Simulation summary

Q: What does rVV10 give for a freestanding sheet of MnCl₃ (manganese chloride) in P3₂12 (1 layer) (remark: not the ground state)?
A: The ionization energy is 6.76 eV.

Q: What does DFT (PBE) give for a neutral vacancy on the titanium sublattice (V_Ti) in ordered Zr₀.₅Ti₀.₅C in R-3m (28-atom cell)?
A: The mean outward shift of the defect site's first shell of neighbours is 0.115 Å and the largest shift of a host atom is 0.122 Å.

Q: What does PBE+D3 give for Ga4TeSSe2 in P3m1?
A: The hole mass (harmonic mean over directions) is 0.260 m_e and the highest zone-centre vibration of the computed cell is 305.1 cm⁻¹.

Task: estimate the rev-vdW-DF2 result for α-WB in I4₁/amd.
Answer: density of states within about 0.4 eV of the Fermi level 0.313 states/eV per atom

Q: What does HSE06@PBE give for the theta-Al₂O₃(100) surface (5.8 Å film)?
A: The calculated band gap is 5.91 eV.
As measured, bulk Al2O3 (θ, C2/m) has a band gap of 7.4 eV.

Task: estimate the DFT (r2SCAN) result for the (11-20) surface of In2AlAsSb2 in P3m1 (6.7 Å film) (remark: doubtful: it includes the strain energy of another functional's geometry).
Answer: surface energy 0.47 J/m2

Q: What does DFT-LDA give for Cd2Hg2Zn4P4Br3Cl in Fmm2?
A: The calculated band gap is 1.18 eV.

Task: estimate the DFT (PBE) result for ZnMgGe₂O₆ in R3.
Answer: energy of formation -1.83 eV/atom

Task: estimate the DFT (PBE) result for the ordered Cd₀.₅Hg₀.₅S(11-20) surface in P3m1 (6.3 Å film).
Answer: ionization energy 5.96 eV

Task: estimate the PET-OMat-S (machine-learned potential) result for InGa2AsP2 in Cc.
Answer: bulk modulus 63 GPa

Task: estimate the DFT (PBEsol) result for Ta substituting for Zr (next to 6 N) in Zr3CN2 in P-3m1 (16.7% Ta) (remark: doubtful: differences from other cells or methods may come from unequal k-meshes, smearings or other settings).
Answer: density of states within about 0.4 eV of the Fermi level 0.303 states/eV per atom

Task: estimate the DFT (PBEsol) result for a (100) film of HfO2 (about 9 Å thick).
Answer: electron affinity 1.76 eV

Task: estimate the DFT (r2SCAN) result for the (100) surface of MnP-type NiSi in Pnma (7.6 Å film).
Answer: density of states at the Fermi level 0.533 states/eV per atom

Q: What does revPBE give for the HfSiO₄(010) surface in Cmmm (6.5 Å film) (remark: doubtful: it includes the strain energy of another functional's geometry)?
A: The surface energy is 0.72 J/m2.

Task: estimate the DFT-LDA result for a freestanding sheet of Sc₂SeTe₂ in R-3m (3 layers).
Answer: work function 5.38 eV

Q: What does DFT-LDA give for a (0001) film of Ag2Cu (about 13 Å thick ({111} on the underlying cubic axes), with Au for the outermost Ag)?
A: The density of states within about 0.2 eV of the Fermi level is 0.288 states/eV per atom.

Task: estimate the DFT (PBE) result for Hf substituting for La (site 3 of 3) in La3ScO6 in R3 (1 in 9) (remark: doubtful).
Answer: net spin moment of the cell 0.000 μB and largest spin moment on one atom 0.000 μB

Q: What does DFT (PBE) give for lithium at the magnesium position (Li_Mg) (site 2 of 2) in ordered Mg₀.₈Zn₀.₂O in R-3m (1 in 16) (remark: doubtful: it includes the strain energy of another functional's geometry)?
A: The substitution energy is 3.27 eV.

Q: What does DFT (PBEsol) give for BaCr₂As₂ (barium chromium arsenide) in I4/mmm (remark: not the ground state)?
A: The lattice constant a is 3.954 Å and the lattice constant c is 13.06 Å.
In the lab, BaCr2As2 (I4/mmm) shows a = 3.967, c = 13.621 Å (Guinier powder XRD).

Q: What does PBE+D3(BJ) give for Zr₃TaSe₈ (zirconium tantalum selenide) in P2/m?
A: The volume is 23.2 Å³/atom.

Task: estimate the DFT (PBEsol) result for lead at the thallium position (Pb_Tl) in ZrAl3-type TlPd₃ in I4/mmm (25% Pb).
Answer: density of states within about 0.4 eV of the Fermi level 0.429 states/eV per atom

Q: What does DFT (PBEsol) give for YBiV2O8 in I-4m2?
A: The volume is 13.7 Å³/atom.

Task: estimate the DFT (PBEsol) result for ordered Ga₀.₅Al₁.₅S₃ in Cm.
Answer: volume 18.6 Å³/atom

Task: estimate the DFT (r2SCAN) result for the (10-10) surface of Mg3Zn2CdTe6 in P31m (13.4 Å film).
Answer: mean distance to the nearest neighbour 2.679 Å, distance between the film's outermost nuclei 11.73 Å and shortest distance between two atoms 2.570 Å